Simulation summary

| formula | space group | system | functional | remark | result | measured |
|---|---|---|---|---|---|---|
| Ta2O5 | Pmmn | (010) surface, 19.7 Å film | HSE06@PBE | - | theoretical bandgap 2.9 eV | bulk Ta2O5 (phase not stated): band gap 3.9 eV |
| GeBiSbTe₄ | R3m | free-standing 2D crystal, 1 layer | r2SCAN+rVV10 | - | cleaving energy 0.3 J/m² | - |
| ordered AlAs₀.₇₅P₀.₂₅ | P-43m | - | LAK | - | theoretical Vickers hardness (Hv, empirical model) 7.601 GPa; vL (polycrystal) 6.617 km/s; speed of sound (shear waves, polycrystal) 3.900 km/s; elastic Debye temperature θD 453.7 K | - |
| ordered AuCl₀.₅Br₀.₅ | I4₁md | neutral Cl monovacancy, under -2.4% of biaxial strain in the (001) plane, 32-atom cell, from the pure elements | PET-OMat-S (machine-learned potential) | - | energy of formation 2.1 eV | - |
| Pb3HgSeTe3 | Amm2 | - | MACE-MPA-0 (machine-learned potential) | - | bulk modulus K 22 GPa | - |
| MoTe2 | P21/m | sheet, 3 layers | DFT (LDA) | - | DOS within ~0.2 eV of EF 0.320 states/eV per atom | - |
| zircon-type HfSiO₄ | - | (110) face, 9.4 Å film | DFT-r2SCAN | - | specific surface energy 1.5 J/m² | - |
| CsCl-type CsBr | Pm-3m | (110) face, 15.0 Å film | DFT-PBEsol | - | specific surface energy 0.2 J/m² | - |
| D03 AlFe₃ | - | neutral Fe monovacancy (next to 8 Fe), 32-atom cell | r2SCAN+rVV10 | - | DOS within ~0.4 eV of EF 0.676 states/eV per atom; spin polarization ratio near the Fermi energy -47.76 %; net μ_spin per cell 57.45 μ_B; largest local magnetic moment (spin contribution) 2.796 μ_B | - |
| B2 RbCl | - | - | B3LYP | - | theoretical bandgap 6.9 eV | RbCl (rocksalt, Fm-3m): band gap 8.2 eV (80 K, direct, Γ15(3/2)-Γ1 interband threshold, optical absorption) |
| In | I4/mmm | neutral In vacancy, 27-atom cell | DFT-PBE | - | average displacement of first-nearest-neighbor atoms away from the defect site -0.054 Å; largest displacement of a host atom 0.151 Å | - |
| MnCsCl₃ | R3m | neutral Cs monovacancy (site 3 of 3), 30-atom cell, from the pure elements | PET-OMat-S (machine-learned potential) | - | energy of formation 3.6 eV | - |
| GaAlN2 | P3m1 | (11-20) surface, 4.8 Å film | HSE06@PBE | - | theoretical direct band gap 2.706 eV | - |
| V4GaS8 | F-43m | - | DFT-PBE | - | volume per atom 18 Å³ per atom | volume 17.34 Å³/atom (diffraction) |
| TiO₂ | - | (110) thin film, about 8 Å thick | RPBE | - | EA 4.0 eV | - |
| Rb4Pd3Ni3S8 | C2 | - | r2SCAN+rVV10 | - | theoretical widest DOS gap near the Fermi level EF 1.127 eV; theoretical energy gap between occupied and unoccupied states 1.127 eV | - |
| PtTiSe₂Te₂ | - | substitutional Cl impurity at the Te site (next to 3 Ti) in a sheet, 1 in 8 | DFT-PBE | - | DOS within ~0.4 eV of EF 0.509 states/eV per atom | - |
| GeBi₂S₂Te₂ | R3m | - | rVV10 | without LO-TO splitting | highest-frequency Γ mode without LO–TO splitting 221 cm^-1 | - |
| zinc-blende GaP | - | (110) face, 7.8 Å film | DFT-PBEsol | - | specific surface energy 0.9 J/m² | surface energy 1.9 J/m² (zinc-blende, (110) face) |
| GaAlO3 | R-3 | - | DFT-HSE06 | - | theoretical widest DOS gap near the Fermi level EF 5.585 eV; theoretical energy gap between occupied and unoccupied states 5.585 eV | GaAlO3 (alloy, R-3c): band gap 6.45 eV (film, XPS energy-loss onset) |
| AgPS3 | C2/m | - | DFT-PBEsol | - | lattice parameter a 11.12 Å; b 6.729 Å; unit-cell edge length c 7.044 Å | a = 11.21, b = 6.998 Å (X-ray diffraction, on the paper's own axes) |
| Cu₇InO₄ | C2/m | - | DFT-HSE06 | - | theoretical widest DOS gap near the Fermi level EF 1.337 eV; theoretical energy gap between occupied and unoccupied states 1.337 eV | - |
| Al₆CuNi₃Co₂ | Pmm2 | - | DFT-PBE | - | DOS within ~0.4 eV of EF 0.431 states/eV per atom | - |
| monoclinic Ga₂O₃ | - | - | SevenNet-l3i5+D3(BJ) (machine-learned potential) | - | formation energy from the elements -1.9 eV per atom | formation enthalpy -1089.1 kJ/mol (β, monoclinic) |